DFT results

VOCl in Pmmn by PBE+D3(BJ) -> density of states within about 0.2 eV of the Fermi level 0.746 states/eV per atom, spin polarisation near the Fermi level 100 %, largest spin moment on one atom 1.879 μB; vs observed: ordered moment = 1.3 μB (for V, roughly, at 2 K, by neutron diffraction, on a powder)